DFT results

HgInAlS4 (I-4) by HSE06+D3 → V/N 22.8 Å³/atom
Ce4AlSi3O16 (P-4m2) by DFT-r2SCAN → V/N 12.8 Å³/atom
CoMnS2 (I-42d) by DFT-r2SCAN → V/N 19.4 Å³/atom
Pb3HfO8 (P2) by DFT-HSE06 → V/N 13.2 Å³/atom
Zr2In (P6_3/mmc) by DFT-r2SCAN → V/N 22.4 Å³/atom
Ni4Al3Ge (Im-3m) by DFT-r2SCAN → V/N 11.8 Å³/atom
Ba2SrLa5Ga12 (R-3m) by r2SCAN+rVV10 → V/N 28.0 Å³/atom
Ba3Pd4 (Immm) by DFT-r2SCAN → V/N 28.6 Å³/atom
Ce2Ac2O7 (Fd-3m) by r2SCAN+rVV10 → V/N 16.6 Å³/atom
Na2Li9Ti19WB48 (P6mm) by DFT-r2SCAN → V/N 10.1 Å³/atom
Co2N (Pnnm) by DFT-r2SCAN → V/N 9.2 Å³/atom; vs experimental value: volume 9.52 Å³/atom (diffraction)
VMoReN3 (R-3m) by DFT-r2SCAN → V/N 9.7 Å³/atom
Pb4BiMg2Nb3O20 (Cm) by DFT-r2SCAN → V/N 12.7 Å³/atom
RhPtB2 (C2/m) by DFT-r2SCAN → V/N 10.6 Å³/atom
GaAs (Pnma) by vdW-DF3-opt2 → V/N 27.3 Å³/atom; vs experimental value: GaAs (F-43m): volume 22.59 Å³/atom (diffraction)
Zn2InCl5 (Fd-3m) by r2SCAN+rVV10 → V/N 27.1 Å³/atom
SrGe4O9 (P321) by DFT-HSE06 → V/N 12.8 Å³/atom; vs experimental value: volume 12.60 Å³/atom (293 K, diffraction)
Ru5Si4 (Pnma) by DFT-r2SCAN → V/N 12.6 Å³/atom
CuZn2AlS4 (I-42m) by DFT-HSE06 → V/N 19.3 Å³/atom
Pt5Si4 (I4/m) by DFT-r2SCAN → V/N 16.7 Å³/atom
beta′-As2Te3 (P21/m) by r2SCAN+D4 → V/N 28.9 Å³/atom; vs experimental value: As2Te3 (C2/m): volume 28.47 Å³/atom (diffraction)
Ca2IrPd7Al2 (Pmmm) by revTPSS → V/N 15.7 Å³/atom
Cs3CuWSeS4 (P2_1/m) by r2SCAN+rVV10 → V/N 34.6 Å³/atom
Sn2GeO6 (P42/mnm) by DFT-HSE06 → V/N 11.1 Å³/atom